Calculated properties

Within r²SCANh, orthorhombic TaIrO₄ (space group P2₁2₁2) is found to have an E_f of -2.1 eV/atom. rhombohedral Cr₁₂Ni₈Tl₃Cs₅O₄₈ (space group R3) was studied in r²SCAN+U, where its bulk modulus B0 equals 56 GPa. Within r2SCAN, a (110)-oriented inverse perovskite InLa₃O surface is found to have a surface energy σ of 1.1 J/m^2. Within r²SCAN+rVV10, monoclinic GaKTe₂ (space group C2/c) is found to have a magnetic moment of 0.0 μB per atom. Within r²SCAN, from the optical spectrum, hexagonal Mg₇Si₂B₁₀ (space group P6̄m2) is found to have a free-carrier plasma energy of 5.63 eV. Within r2SCAN, monoclinic HfScMgLuO₆ (space group P2₁) is found to have a density of 7.51 g/cm3 and a cohesive energy of 6.94 eV/atom. a (11̄0)-oriented triclinic nitrosonium hexafluorophosphate surface (space group P1) was studied in r²SCAN+rVV10, where its surface energy σ equals 0.2 J/m^2. Within r²SCAN+rVV10, Y3BiMgSe3 (space group Pm-3m) is found to have an intermediate principal plasma energy normalized to the largest of 1, a solar-weighted absorptance of a planar surface of 58 %, a luminous transmittance in daylight (200 nm film) of 9 %, a negative of the ratio of the real to the imaginary part of the permittivity at 555 nm of 0.00, a R(555 nm) of 10 % and a reflectivity difference ΔR between polarisations at λ = 555 nm of 0 points. orthorhombic GaAuCa (space group Pnma) was studied in r2SCAN, where its cell volume per atom equals 21 Å^3/atom. When it is measured, the volume is 21.31 Å³/atom (diffraction). Within HSE06, hexagonal ZIS (space group P3̄m1) is found to have an assured hole density-of-states effective mass (HSE06) of 1.56 m₀, an electron complexity factor (HSE06) of 0.9, a me* (HSE06, lightest direction) of 0.23 m₀, a HSE06 electron effective mass along the heaviest direction of 0.67 m₀, a smallest HSE06 direct gap between the first and second conduction bands near the band edge of 0.58 eV and an assured electron Fermi-surface complexity factor Nv*K* at the HSE06 level of 0.9. Within r2SCAN, cubic Sn₄Pt₃IrHf₄ (space group P4̄3m) is found to have a cell volume per atom of 21 Å^3/atom. Within HSE06, monoclinic hexaindium heptasulfide (space group P2₁/m) (remark: with a gap too narrow to bar tunnelling) is found to have a drain-induced barrier lowering (DIBL) of the p-channel transistor of 83 mV/V and a sub-threshold swing of the p-MOSFET of 74 mV per decade. marcasite-type FeSe2 (space group Pnnm) was studied in Boltzmann equation in r²SCAN, where its off-diagonal share of the lattice thermal conductivity at 300 K from r2SCAN Boltzmann transport equals 0.28 %, its ratio of largest to smallest principal lattice thermal conductivity at 300 K from the phonon Boltzmann equation at the r²SCAN level equals 1.17, its worst-direction phonon thermal conductivity kph at 300 K (Boltzmann transport, r2SCAN) equals 25.30 W m-1 K-1, its mean fractional phonon linewidth at T = 300 K from r²SCAN Boltzmann transport calculations equals 0.23 % and its r2SCAN direction-averaged lattice thermal conductivity κL at 300 K equals 27.54 W m-1 K-1. In experiments on FeSe2 (Pnnm), the thermal conductivity is 7.96 W/(m K) (polycrystal, 99.7% dense, 300 K, less the electrons' part, laser flash). The (001) surface of MgAl2Ti3O10 (space group P-1) was studied in r2SCAN, where its surface energy σ equals 1.2 J/m^2. Within r²SCAN+U, trigonal VRh₁₁O₁₈ (space group P3̄) is found to have a largest site-resolved magnetic moment of 1.46 μB, a magnetisation μ0M of 0.00 T and an energy of the lowest non-ferromagnetic order relative to the ferromagnetic state of -10 meV per magnetic atom. monoclinic Zn₂CdSb₃ (space group P2₁/c) was studied in r2SCAN, where its density equals 6.17 g/cm3 and its cohesive energy equals 2.01 eV/atom.